Simulation summary

Task: estimate the rMS-RPBEl result for Al$_{3}$Ni$_{2}$ (space group P6$_{3}$/mmc).
Answer: mean density of states in a window of roughly ±0.2 eV centred on E$_{F}$ 0.457 states/eV per atom

Q: What does r2SCAN give for Rh$_{2}$TaB$_{4}$ (space group Immm) (-1.5% uniaxial strain along [001])?
A: The longest center-to-vertex distance in the B coordination polyhedron is 1.840 Å and the average strain perpendicular to the loading direction is 0.449 %.

Q: What does PBEsol give for Hf$_{2}$Mg$_{2}$AsP$_{3}$ (space group Pm) (remark: without LO-TO splitting)?
A: The highest optical phonon frequency at Γ is 327 cm⁻¹.

Task: estimate the r2SCAN result for Ga$_{2}$InMn$_{2}$ (space group Cmmm) (remark: not the ground state).
Answer: mean density of states in a window of roughly ±0.2 eV centred on E$_{F}$ 0.374 states/eV per atom, electron spin polarization in an energy window around E$_{F}$ -2.39 % and maximum atom-resolved spin moment 3.896 μ_B

Q: What does PBEsol give for ZnCaBaCs$_{2}$Se$_{4}$ (space group Cm) (+3% biaxial strain in the (010) plane)?
A: The minimum optical phonon frequency ω$_{min}$ at the Γ point (imaginary modes negative) is 23.43 cm⁻¹, the mean electronic dielectric constant ε$_{∞}$ is 4.518 and the static refractive index n(0) averaged over directions is 2.126.

Task: estimate the LDA result for CuPdBa$_{2}$ (space group Amm2).
Answer: mean density of states in a window of roughly ±0.2 eV centred on E$_{F}$ 0.665 states/eV per atom and average Fermi velocity 4.195 10⁵ m/s

Q: What does HSE06 give for W$_{4}$Zn$_{3}$CdO$_{16}$ (space group P2) (+2% biaxial strain in the (100) plane)?
A: The calculated electronic band gap is 4.4 eV.

In experiments on MgTiO3 (R-3), the bulk modulus is 161 GPa (single crystal, high-pressure single-crystal X-ray diffraction).
Q: What does MACE-MPA-0 (machine-learned potential) give for MgTiO3 (space group Cmcm)?
A: The bulk modulus B is 173 GPa.